Calculated properties

An ultrathin sheet of bismuth telluride (Bi2Te3) (biaxial strain ε_∥ = +0.5%) was studied in PET-OMat-S+D3(BJ) (machine-learned potential) (remark: without LO-TO splitting), where its maximum zone-center phonon frequency (no LO-TO splitting) equals 145 cm-1.

Within rev-vdW-DF2, Ge4SSe2Te [Pm] (-1% biaxial strain in the (001) plane) is found to have a volume of 23.9 A^3/atom.

tetragonal Al2TaTi [I4/mmm] was studied in PET-OMat-S (machine-learned potential), where its modulus of rigidity (Hill average) equals 71.11 GPa, its VRH Young's modulus equals 181.8 GPa, its C11 equals 180.0 GPa, its C12 equals 129.9 GPa, its C13 equals 103.9 GPa and its C33 equals 196.0 GPa.

Within HSE06@PBE, trigonal As2Ge2Te5 [P-3m1] (under an applied pressure of 0.5 GPa) (remark: doubtful: the step to a band edge, which was taken from another method's bands, may not hold here) is found to have a calculated band-gap energy of 0.46 eV.

Within DFT (PBE), rhombohedral As3CHfTi3 [R3m] is found to have a DOS near E_F (about ±0.2 eV) of 0.548 states/eV per atom.

orthorhombic AlInPSb [Pmm2] (-0.75% (010) biaxial strain) was studied in hybrid DFT (HSE06), where its calculated minimum vertical band gap equals 0.781 eV.

cubic CIn2O [Fd-3m] was studied in DFT (LDA) (remark: doubtful), where its DOS near E_F (about ±0.4 eV) equals 0.239 states/eV per atom.

monoclinic NaO5SiV [C2/c] was studied in PBE+U, where its magnetization M equals 0.00 μB per atom.

Within PBE+D3(BJ), NiAs-type molybdenum mononitride [P63/mmc] is found to have a volume of 9.8 A^3/atom. Experimentally, MoN (P63mc) has a volume of 10.01 Å³/atom (diffraction).

Within DFT (LDA), orthorhombic AgSe [Cccm] is found to have a DOS near E_F (about ±0.4 eV) of 0.357 states/eV per atom and a ΔE relative to C2/c of 61.55 meV per atom.

Within SCAN, orthorhombic Br3Cs2I3Sn2 [Pmmm] is found to have a calculated band-gap energy of 0.49 eV. When Br3Cs2I3Sn2 (alloy, Pm-3m) is measured, the band gap is 1.56 eV (diffuse reflectance).

orthorhombic AsNb2P [Imm2] (-1.5% (001) biaxial strain) was studied in DFT (PBEsol), where its DOS near E_F (about ±0.2 eV) equals 0.177 states/eV per atom, its E_strain equals 8.212 meV per atom and its avg. in-plane stress (+ = tension) equals -5.238 GPa.

trigonal C6Si5Zr [P3m1] was studied in DFT (PBEsol), where its average electron effective mass equals 0.77 m0.

Within HSE06@PBE, trigonal Au6Cs4S5 [P31m] ([11-20] axis strained by -1.5%, remaining dimensions unchanged) is found to have a calculated band-gap energy of 3.11 eV.

Within DFT (PBEsol), orthorhombic As3Ga4P [Pmm2] is found to have a lowest zone-center optical phonon frequency (negative if imaginary) of 72.03 cm-1.

Within DFT (PBEsol), TaAs [P63mc] is found to have a ρ of 11.77 g cm⁻³, an average nearest-neighbour interatomic distance of 2.598 Å, a unit-cell parameter a of 2.995 Å, a unit-cell edge length c of 9.294 Å and a min. NN distance for Ta of 2.598 Å.